{"compound": "monoclinic Y8RuIn2", "space_group": "No. 12", "system": "99Ru Mössbauer resonance", "method": "r2SCAN meta-GGA", "Ru isomer shift relative to Ru metal [mm/s]": 0.13, "Ru quadrupole interaction eQV_zz [mm/s]": -0.90, "principal EFG component Vzz at the Ru site [×10²¹ V/m²]": -11.6, "quadrupole asymmetry parameter for ruthenium": 0.47}
{"compound": "rhombohedral Li2MgPd3O8", "space_group": "No. 166", "method": "r2SCAN meta-GGA", "energy spacing of the two uppermost valence bands [eV]": 0.40}
{"compound": "trigonal K2TeF6", "space_group": "No. 159", "method": "r2SCAN meta-GGA", "mh* (ab plane) [m_e]": 16, "hole effective mass along c [m_e]": 12}
{"compound": "rhombohedral Ca3Ni7Zn2", "space_group": "No. 166", "method": "r2SCAN meta-GGA", "Ca 3d partial density of states at the Fermi level per eV per Ca atom": 0.21, "Ni 3d partial density of states at the Fermi level per eV per Ni atom": 0.87, "Zn 3d partial density of states at the Fermi level per eV per Zn atom": 0.012}
{"compound": "tetragonal Sr2Pt4InAl3", "space_group": "No. 115", "method": "r2SCAN meta-GGA", "atomic volume [Å3/atom]": 20.6}
{"compound": "tetragonal lanthanum scandate", "space_group": "No. 140", "method": "r2SCAN shifted to the HSE06 gap", "refractive index in the long-wavelength limit": 2.10, "high-frequency relative permittivity": 4.42, "index of refraction n for 589 nm light": 2.15, "birefringence Δn at long wavelengths": 0.111, "Δn at 589 nm": 0.119, "Abbe number": 35, "measured": "LaScO3 (Pnma): refractive index 2.11 (film, ellipsometry at 400 nm)"}
{"compound": "monoclinic Ca2CdCl6", "space_group": "No. 12", "method": "r2SCAN+rVV10", "Cd 4d orbital occupancy per atom": 10, "occupied Cd 4d band center relative to the valence band maximum [eV]": -6.33, "Cl 3p orbital occupancy per atom": 5.7, "occupied Cl 3p band center relative to the valence band maximum [eV]": -1.23}
{"compound": "monoclinic magnesium sulfite", "space_group": "No. 14", "method": "r2SCAN meta-GGA", "electron effective mass m* [m_e]": 1.70}